Simulation summary

Compound, Space group, Case, Method, Remark, Result, observed
Si2GeO6, "C222, No. 21", -2% uniaxial strain along [100], PBEsol+D3, -, me* 1.58 m_e, -
CoNi2B3, "Amm2, No. 38", -, PET-OMat-S (machine-learned potential), -, cell volume per atom 8 Å3/atom, -
Co2NF, "R3m, No. 160", -, r2SCAN+rVV10, -, net magnetization 0.7 μB per atom, -
La4YLuO9, "Cm, No. 8", -0.5% biaxial strain in the (100) plane, MACE-MPA-0 (machine-learned potential), -, strain energy 0.117 meV per atom; avg. in-plane stress (+ = tension) -0.240 GPa, -
Mo3ReS8, Imm2, at 1 GPa, PBE+D3(BJ), -, cell volume per atom 17 Å3/atom, -
AlNb2AsS4, "P-3m1, No. 164", -, PET-OMat-S (machine-learned potential), -, bulk modulus K 88 GPa, -
Rb2Sn2O5, "P4/mmm, No. 123", +2.4% uniaxial strain along [100], GGA-PBEsol, -, cell volume per atom 16 Å3/atom, -
Sn2GeGa, "Cm, No. 8", -, GGA-PBEsol, -, density of electronic states g(E) within roughly 0.2 eV on either side of the Fermi level 0.423 states/eV per atom; average Fermi velocity 9.384 10⁵ m/s, -
WCrO4, "Immm, No. 71", +1.5% shear strain between [001] and [010], GGA-PBE, -, mean nearest-neighbour (NN) spacing 1.957 Å; shortest O–X distance (X in the first shell) 1.930 Å; first-shell O bond distance (max.) 2.020 Å, -
Ta3TiVC5, I4mm, +2.25% uniaxial strain along [001], MACE-MPA-0 (machine-learned potential), -, cell volume per atom 11 Å3/atom, -
CoRu, "R-3m, No. 166", -, GGA-PBEsol, not the ground state, density of electronic states g(E) within roughly 0.2 eV on either side of the Fermi level 1.394 states/eV per atom; average Fermi velocity 4.039 10⁵ m/s, -
Si3GeSn2, "I-4m2, No. 119", -, GW (G0W0@PBE), -, calculated band-gap energy 0.8 eV, -
K6NbSbSe8, "R3, No. 146", -, GGA-PBEsol, -, cell volume per atom 31 Å3/atom, -
tetragonal hafnium dioxide, -, at 2 GPa, PET-MAD-S 1.6 (machine-learned potential), without LO-TO splitting, highest phonon wavenumber at q = 0 (without LO–TO splitting) 690 cm-1, HfO2 (P21/c) at ambient pressure: highest zone-centre phonon = 773 cm⁻¹ (Raman scattering)
Li2PdAu, "Fm-3m, No. 225", -, LDA (VWN), -, calculated band-gap energy 0.0 eV, -
zinc tungstate, "P2/c, No. 13", -1% biaxial strain in the (100) plane, PBE0@PBE, -, calculated band-gap energy 5.4 eV, -